Calculated properties

formula & space group & theory & remark & result & experimental value \\
\hline
tetragonal yttrium sulfofluoride & - & r²SCAN & - & atomic volume 16.2 Å³/atom & YSF (P63/mmc): volume = 19.75 Å³/atom (diffraction) \\
Sc2CBr & P63/mmc & r²SCAN & - & atomic volume 17.0 Å³/atom & - \\
tetragonal La2 Mn2 O3 Se2 & I4/mmm & HSE & - & calculated E$_{gap}$ 2.99 eV & optical gap = 1.56 eV (single crystal, dark exciton) \\
hexagonal CmNiSnH$_{2}$ & P6$_{3}$/mmc & the Hubbard-I limit (on PBEsol, with multiplets scaled as the lanthanides' are) & - & f-ion valence in the Hubbard-I approximation 3; valence-band-to-f charge-transfer energy in the Hubbard-I approximation 3.7 eV & - \\
Pr2CBr & P63/mmc & r²SCAN & 4f moments left out & maximum atomic magnetic moment μ$_{max}$ 0.03 Bohr magnetons; saturation magnetization 0.02 T; magnitude of the spin polarisation of the Fermi-level density of states 10 % & ordered moment = 1.52 μB (powder, for Pr, 2 K, saturation magnetisation per Pr atom) \\
orthorhombic Cr2 O1 & C222 & r²SCAN & - & atomic volume 11.9 Å³/atom & - \\
rock-salt MnO & Fm-3m & r2SCAN+U & - & ΔE$_{f}$ -1.97 eV per atom & formation enthalpy = -90.8 kcal/mol, or -1.97 eV/atom (298 K) \\
Heusler TiMnCo2 & Fm-3m & r²SCAN & - & ΔE$_{f}$ -0.38 eV per atom & - \\
orthorhombic F3 Fe1 Rb1 & Cmmm & r2SCAN+U & - & maximum atomic magnetic moment μ$_{max}$ 3.49 Bohr magnetons; saturation magnetization 0.00 T; min(E$_{non}$-FM) − E$_{FM}$ -37 meV per magnetic atom & F3 Fe1 Rb1 (Pm-3m): ordered moment = 4.6 μB (for Fe); F3 Fe1 Rb1 (phase not stated): saturation moment per atom = 0.103 μB (1.46 K, weak spontaneous moment) \\
tetragonal Al1 Mn1 Ni1 & I4mm & r²SCAN & - & magnetic moment per atom 0.00 μB/atom & - \\
tetragonal F6 Fe2 Rb1 & P4$_{2}$/mmc & r2SCAN+U & - & misfit strain for the best symmetry-preserving match to Fe(001) 0.5 % & - \\
tetragonal Ba8 H2 O1 Sb4 & I4/mmm & HSE & - & calculated E$_{gap}$ 1.14 eV & - \\
tetragonal Co1 K1 O2 & P4/nmm & r²SCAN & - & magnetic moment per atom 0.00 μB/atom & - \\
orthorhombic manganese silicon nitride (MnSiN$_{2}$) & Pna2$_{1}$ & r²SCAN & - & smallest commensurate supercell area on Fe(001) with at most 2% strain 107 Å²; misfit strain for the best simple lattice match to Fe(001) 11.1 % & - \\
tetragonal Ca1 Mn2 Si2 & I4/mmm & r²SCAN & - & ΔE$_{f}$ -0.49 eV per atom & - \\
tetragonal Ba2 Br1 In1 O3 & P4/nmm & r²SCAN & - & atomic volume 20.2 Å³/atom & - \\
MnNiZn & P-4m2 & r²SCAN & - & epitaxial strain on MgAl$_{2}$O$_{4}$(001) (best simple symmetry-preserving lattice match) 1.6 % & - \\
orthorhombic Cs2 Mn3 Te4 & Ibam & r²SCAN & - & crystal density 4.82 g cm⁻³; formation energy ΔE$_{cp}$ relative to the most competing phases -81 meV/atom; atomization energy per atom 3.21 eV per atom & - \\
tetragonal H1 La1 Mn1 Si1 & P4/nmm & r²SCAN & - & misfit strain for the best symmetry-preserving match to Fe(001) 2.1 %; smallest commensurate supercell area on Fe(001) with at most 2% strain 140 Å²; misfit strain ε on Fe(001) (optimal simple match with symmetry preserved) 2.1 %; misfit strain for the best simple lattice match to Fe(001) 2.1 % & - \\
tetragonal K1 Mn4 Ru2 Te2 & I4/mmm & r²SCAN & - & ΔE$_{f}$ -0.44 eV per atom & - \\
tetragonal Co2 Mn1 Se3 & I$\bar{4}$m2 & r²SCAN & - & atomic volume 22.4 Å³/atom & - \\
hexagonal barium aluminum borate difluoride (BaAl(BO$_{3}$)F$_{2}$) & P$\bar{6}$2c & r²SCAN & - & misfit strain for the best simple lattice match to Si(001) 13.8 % & - \\
monoclinic Cr1 O3 V1 & P2$_{1}$/m & r2SCAN+U & - & ΔE$_{f}$ -2.27 eV per atom & - \\
hexagonal Br1 Co2 La2 & P$\bar{6}$m2 & r²SCAN & - & in-plane strain for the best simple symmetry-conserving match to the (0001) surface of hexagonal BN 6.3 % & - \\
CrO & P42/mmc & r²SCAN & - & atomic volume 11.5 Å³/atom & - \\
tetragonal Be3 Co13 Mn2 Si2 & I4/mmm & r²SCAN & - & maximum atomic magnetic moment μ$_{max}$ 3.06 Bohr magnetons; saturation magnetization 1.40 T; magnitude of the spin polarisation of the Fermi-level density of states 31 %; min(E$_{non}$-FM) − E$_{FM}$ 82 meV per magnetic atom & - \\
tetragonal Co2 Mg2 Ni1 Se5 & P$\bar{4}$m2 & r²SCAN & - & calculated E$_{gap}$ 0.00 eV & - \\
L21 Ni$_{2}$MnAl & - & r²SCAN & - & atomic volume 12.0 Å³/atom & - \\
cubic perovskite rubidium trichloromanganate & - & r2SCAN+U & - & misfit strain ε on Ni(001) (optimal simple match with symmetry preserved) 3.0 % & - \\
monoclinic potassium iron disulfide (KFeS$_{2}$) & C2/c & r²SCAN & - & crystal density 2.64 g cm⁻³; formation energy ΔE$_{cp}$ relative to the most competing phases -62 meV/atom; atomization energy per atom 3.90 eV per atom & density = 2.663 g/cm³ (pore-free reference density) \\
rock-salt lithium chloride & - & HSE & - & calculated E$_{g}$ (direct) 7.78 eV & band gap = 9.5 eV (rock-salt, approximate) \\
Heusler Co$_{2}$TaAl & - & r²SCAN & - & crystal density 10.42 g cm⁻³; formation energy ΔE$_{cp}$ relative to the most competing phases -102 meV/atom; atomization energy per atom 5.75 eV per atom; total density of states (TDOS) at E$_{F}$ 0.19 per eV per atom & - \\